Calculated properties

(11-20)-oriented double perovskite La2FeCoO6 surface [R-3], t_film = 10.9 Å / AM05 (remark: doubtful: it includes the strain energy of another functional's geometry) / surface energy: 1.22 J/m²
(010)-oriented In1 Li1 Mg1 O3 surface [Imm2], t_film = 4.3 Å / r²SCAN / surface energy: 1.03 J/m²
Bi5 Ca8 S1 [I-4] / WC / density of states within about 0.4 eV of the Fermi level: 0.411 states/eV per atom
Bi1 I1 Sr2 [R-3m] / PET-MAD-S 1.6 (machine-learned potential) / bulk modulus: 21 GPa
In2 S1 Se2 [C2/m], free-standing 2D crystal, 2 monolayers / r²SCAN+D3(BJ) / mean distance to the nearest neighbour: 2.575 Å / height between the outermost atoms: 17.74 Å / mean spacing of the layers: 10.11 Å
Ni2InZn [I4/mmm] / PET-OMat-S (machine-learned potential) / volume: 13.8 Å³ per atom
CaTiN2 [Pmmn], P substituting for N (6-fold site), 1 in 16 / GGA-PBEsol / substitution energy: 1.32 eV
Ag1 C1 N1 O1 [Cmcm], substitutional Na on the Ag site, dopant: Na, 25% / DD-r²SCANH / theoretical widest gap near the Fermi level: 5.274 eV / theoretical gap between filled and empty levels: 5.274 eV [experimental value: undoped Ag1 C1 N1 O1 (Cmcm): optical gap = 4.0 eV (optical)]
TiVWMn [F-43m], (110) surface, 10.6 Å film / GGA-PBEsol / density of states within about 0.2 eV of the Fermi level: 1.169 states/eV per atom
Ru2RhAl3 [P-3m1], (10-10) surface, 10.9 Å film / HSE12s / work function: 4.47 eV
(10-10)-oriented Sc1 Ti2 Zn6 surface [P6/mmm], t_film = 12.7 Å / HSE / work function: 4.62 eV
Ti2GaSi3 [Amm2], (010) surface, 7.1 Å film / GGA-PBEsol / density of states within about 0.2 eV of the Fermi level: 0.599 states/eV per atom